crystal, space group, case, theory, average volume per atom [Å³ per atom], experiment
tetragonal ordered HfSn0.5Si0.5O4, I-4m2, "(001) biaxial strain, ε = -3%", LAK, 11.6, -
A15 trivanadium silicide, -, "(111) biaxial strain, ε = -1%", AM05, 12.4, unstrained V3Si (Pm-3n): volume = 13.30 Å³/atom (diffraction)
orthorhombic ordered Zr0.25Ti0.75Si, Pmc21, "Pmc21 ordering, 30% unlike pairs", SevenNet-l3i5 (machine-learned potential), 15.8, -
hexagonal rubidium cadmium iodide (RbCdI3), P63mc, -, LDA, 38.9, -